Computed values

formula; space group; system; experiment; theory; computed band-gap energy [eV]
In2 P1 Sb1; #160; (11-20) face, 8.8 Å thick film; -; PBEsol+D3(BJ); 0.99
cubic GeTe; Fm-3m; (100) surface, 12.0 Å film; bulk GeTe (distorted rock salt, R3m): band gap 0.6 eV; PBEsol; 0.41
HZO; #7; (010) face, 15.7 Å thick film; -; HSE06@PBE; 5.65
Ag3 Ge1; #187; -; -; LDA; 0.00
S2 Sn1 Te2 Ti1; -; free-standing 2D crystal; -; HSEsol; 0.00
Mo3SSe3Te2; Cm; sheet, 1 layer; -; HSE06@PBE; 1.91
TiSnO4; Cmmm; -; -; HSE06; 3.40
In1 N3 Sc1 Y1; #107; (110) face, 9.4 Å thick film; -; r2SCAN; 1.20
tin disulfide; #227; (001) face, 10.4 Å thick film; SnS2 (P-3m1): band gap 2.1 eV (n-type); revTPSS; 1.05
Ag2 Al1 Ga1 Te4; #82; -; -; r2SCAN; 1.17
Ba2Cl3F; Pmc21; -; -; RPBE+D3; 5.26
Nb2C; P-3m1; (10-10) surface, 5.4 Å film; bulk NbC0.5 (alloy, orthorhombic): band gap 0 eV (a metal, no gap); revPBE; 0.00
wurtzite aluminum nitride; -; (10-10) face, 16.3 Å thick film; bulk AlN (wurtzite, P63mc): band gap 6.1 eV (single crystal, 1.7 K, optical reflectance plus estimated exciton binding energy); HSE06@PBE; 4.05
Bi1 Sb1 Se2 Te1; #160; free-standing 2D crystal, thickness of 3 layers; bulk Bi1 Sb1 Se2 Te1 (alloy, R-3m): band gap 0.16 eV (300 K, onset of infrared transmittance); HSE03; 0.73
hafnium silicate; #65; (010) face, 9.7 Å thick film; bulk HfSiO4 (amorphous): band gap 6.0 eV; HSE06@PBE; 3.07
LaSi2NbO8; I-4m2; (100) surface, 10.4 Å film; -; PBE0@PBE; 5.00